Computed values

| Compound | Symmetry | Case | Theory | Calculated VBM–CBM gap [eV] | experiment |
|---|---|---|---|---|---|
| eta-AuSn4 | No. 68 | +3% uniaxial strain along [100], other dimensions held | HSE | 0.0 | - |
| chalcopyrite CuAlS2 | - | +3% biaxial strain in the (110) plane, other dimensions held | GGA-PBEsol | 1.4 | unstrained CuAlS2 (chalcopyrite, I-42d): band gap 3.49 eV (300 K, direct, electroreflectance) |
| Al1 As5 Ga4 In1 N1 | No. 8 | on the lattice of InGa4AlNP5 | r²SCAN | 0.0 | - |
| Al6 In1 P7 | No. 44 | - | vdW-DF2 | 1.7 | - |
| Ga1 Ge1 In1 Te3 | No. 107 | +1% biaxial strain in the (100) plane | HSE | 0.0 | - |
| Cu1 H6 Ir1 K2 | No. 164 | +1% biaxial strain in the (0001) plane, other dimensions held | GW (G₀W₀@r2SCAN) | 3.3 | - |
| ordered Cs0.5K0.5F | No. 166 | on the lattice of RbKF2 | CAM-B3LYP | 11.2 | - |
| ordered Mg0.4Cd0.6Se0.2S0.8 | No. 8 | - | HSE | 2.7 | - |
| F4 Lu1 S4 Sc3 | No. 107 | - | HISS+SOC | 2.2 | - |
| ordered In0.8Ga0.2As0.8Sb0.2 | No. 160 | - | HSE | 0.3 | - |
| As1 N1 O1 Th2 | No. 156 | +0.5% biaxial strain in the (0001) plane | HSE | 1.6 | - |
| LiGaSe2 | P-4m2 | on the lattice of LiGaS2 | PBE0 | 3.6 | unstrained LiGaSe2 (Pna21): band gap 3.3 eV (powder, diffuse reflectance) |
| Ag1 Co1 Ga1 Zn1 | No. 216 | on the lattice of IrCoZnGa | AM05 | 0.0 | - |
| La1 Pt2 Y1 | No. 38 | +0.8% biaxial strain in the (001) plane | HISS | 0.0 | - |
| Al2 In1 N1 P2 | No. 44 | - | HSE | 1.8 | - |
| Ag1 Sb1 Se1 | No. 62 | - | GGA-PBEsol | 0.0 | - |